{"compound": "Ti2TaMoC3", "space_group": "P-1", "system": "-0.5% biaxial strain in the (010) plane", "method": "PET-MAD-S 1.6 (machine-learned potential)", "atomic volume [A^3/atom]": 11.7}
{"compound": "VBr₂Cl", "space_group": "Ama2, #40", "system": "on the lattice of TiBr2Cl", "method": "rVV10", "near-Fermi-level density of states (DOS, window half-width ≈ 0.2 eV) [states/eV per atom]": 0.789, "spin polarization around the Fermi energy [%]": 91.29, "max. atomic spin moment m_s [μB]": 1.798}
{"compound": "Pb₃GeS₄", "space_group": "Pmn2₁, #31", "method": "PET-MAD-S 1.6 (machine-learned potential)", "E_f [eV/atom]": -0.58}
{"compound": "Ba₂Sr₂Se₃Te", "space_group": "I4/mmm, #139", "method": "PET-MAD-S 1.6+D3(BJ) (machine-learned potential)", "atomic volume [A^3/atom]": 35.0}
{"compound": "Cd₄S₂SeTe", "space_group": "P3m1, #156", "method": "LDA", "atomic volume [A^3/atom]": 26.6}
{"compound": "CuInSnTe₄", "space_group": "Imma, #74", "method": "MACE-MPA-0 (machine-learned potential)", "E_f [eV/atom]": -0.19}
{"compound": "MnP-type WP", "method": "MACE-MPA-0 (machine-learned potential)", "atomic volume [A^3/atom]": 14.6, "observed": "volume 14.39 Å³/atom (diffraction)"}
{"compound": "kesterite Ag₂ZnSiS₄", "system": "-4.5% biaxial strain in the (001) plane, other dimensions held", "method": "PBEsol", "remark": "doubtful", "hole effective mass m_h* harmonically averaged over directions [m_e]": 0.907}
{"compound": "Au₃AsSe₄", "space_group": "P4̄3m, #215", "method": "LDA", "atomic volume [A^3/atom]": 24.5}
{"compound": "Sr2Pb4O4BrCl3", "space_group": "P1", "system": "-1% biaxial strain in the (001) plane", "method": "rev-vdW-DF2", "calculated direct gap E_g,dir [eV]": 2.425}
{"compound": "In₄Al₃As₆Sb", "space_group": "R3m, #160", "method": "PET-OMAD-S (machine-learned potential)", "G_H [GPa]": 26.69, "E_VRH [GPa]": 69.13, "C11 [GPa]": 97.44, "C12 [GPa]": 38.44, "C13 [GPa]": 32.13, "C33 [GPa]": 106.1}
{"compound": "K₂PdBr₃Cl", "space_group": "Amm2, #38", "method": "HSE06", "calculated direct gap E_g,dir [eV]": 2.708, "median energy of optical transitions [eV]": 9.514}
{"compound": "SnSi3O8", "space_group": "C2", "system": "+4.5% biaxial strain in the (001) plane, other dimensions held", "method": "LDA", "remark": "doubtful: the cells may differ in a second way, such as a distortion that only some of them made, so their differences needn't come from the stated change", "calculated direct gap E_g,dir [eV]": 3.534}
{"compound": "Cu₇Ru", "space_group": "Fm3̄m, #225", "method": "BEEF-vdW", "near-Fermi-level density of states (DOS, window half-width ≈ 0.4 eV) [states/eV per atom]": 0.701}
{"compound": "Nb₂O₅", "space_group": "Pnma, #62", "method": "MGGAC", "electron effective mass m* [m_e]": 1.07, "observed": "Nb2O5 (phase not stated): electron mass 3 m_e (density-of-states)"}
{"compound": "C10H11NTe", "space_group": "P-1", "system": "at 1 GPa", "method": "r2SCAN+D4+SOC", "atomic volume [A^3/atom]": 9.8, "observed": "C10H11NTe (P-1) at ambient pressure: volume 11.24 Å³/atom (294 K, diffraction)"}
{"compound": "Ru₂CoSi", "space_group": "F4̄3m, #216", "method": "HSEsol", "remark": "doubtful: the cell is unstable against strain in DFT", "G_H [GPa]": 85.88, "E_VRH [GPa]": 230.2, "C11 [GPa]": 312.9, "C12 [GPa]": 203.1, "C44 [GPa]": 115.9, "ν_H": 0.340}
{"compound": "IrAlCl₆", "space_group": "C2/m, #12", "method": "rev-vdW-DF2", "calculated direct gap E_g,dir [eV]": 2.047}
{"compound": "Hf₂Ir₂Co₂GaAl", "space_group": "P4̄m2, #115", "method": "PBEsol", "total magnetic moment per atom [μ_B/atom]": 0.24}
{"compound": "Pb₂HgO₂Cl₂", "space_group": "C2/m, #12", "system": "-1.2% biaxial strain in the (010) plane", "method": "DSH", "calculated direct gap E_g,dir [eV]": 3.748, "median energy of optical transitions [eV]": 8.049}
{"compound": "Tl₂MnSiSe₄", "space_group": "I4̄2m, #121", "method": "MS-B86bl", "remark": "doubtful: it includes the strain energy of another functional's geometry", "E_f [eV/atom]": -0.48}
{"compound": "NiCo₃", "space_group": "P4/mmm, #123", "method": "r2SCAN", "atomic volume [A^3/atom]": 10.9}
{"compound": "MgSnB₄", "space_group": "P6/mmm, #191", "method": "mBEEF", "near-Fermi-level density of states (DOS, window half-width ≈ 0.2 eV) [states/eV per atom]": 0.232}
{"compound": "Mg₂In₂S₃Te₂", "space_group": "P3̄m1, #164", "method": "BEEF-vdW", "hole effective mass m_h* harmonically averaged over directions [m_e]": 0.291}